DFT results

compound; space group; case; method; remark; result; measured
Ag1 S1 Te1 Y1; Pmm2, no. 25; (001) biaxial strain, ε = +2%; GGA-PBEsol; -; volume 24.9 Å³/atom; -
Al1 Ga1 S3; Cm, no. 8; -; GGA-PBEsol; -; volume 18.8 Å³/atom; -
GaAl3N4; P3m1; -; PET-MAD-S 1.6+D3(BJ) (machine-learned potential); -; volume 10.6 Å³/atom; -
S2 Se2 V1 W1; P-6m2, no. 187; -1% axial strain in the [1-100] direction; PBE+D3(BJ); -; "lattice constant a 3.194 Å; lattice constant c 12.12 Å; density 7.038 g/cm³; mean distance to the nearest neighbour 2.435 Å; shortest distance from S to its first shell of neighbours 2.352 Å; longest distance from S to its first shell of neighbours 2.360 Å"; -
Co1 Fe2 Pt1; P4/mmm, no. 123; -; AM05; not the ground state; net magnetic moment 0.00 μB/atom; -
LaScNiO4; I4mm; at 6 GPa; GGA-PBEsol; -; change in volume -3.333 %; -
alpha-lithium nitride; -; (0001)-plane biaxial strain: +1%, cell clamped out of plane; HSE06@PBE; -; computed band gap 2.05 eV; unstrained Li3N (P6/mmm): band gap 2.2 eV (300 K)
Ag1 Co1 Nb1 Rh1; Pmmm, no. 47; (001) biaxial strain, ε = +1%; PET-MAD-S 1.6 (machine-learned potential); -; "energy relative to the unstrained cell 2.291 meV/atom; mean in-plane stress, positive in tension 2.589 GPa"; -
Ge2 Hf1 O6 Zr1; P4/mmm, no. 123; -; GGA-PBE; doubtful: it includes the strain energy of another functional's geometry; formation energy -2.23 eV/atom; -
Ta2IrCo5; Amm2; -; GGA-PBEsol; -; volume 12.2 Å³/atom; -
Ni3Sb; Pmmn; +2% uniaxial strain along [001]; PET-OMAD-S (machine-learned potential); -; volume 12.5 Å³/atom; unstrained Ni3Sb (Pmmn): volume 13.02 Å³/atom (diffraction)
SrPtSb; P-6m2; +1.5% biaxial strain in the (0001) plane; PET-OMat-S (machine-learned potential); without LO-TO splitting; highest zone-center phonon frequency 160 cm-1; -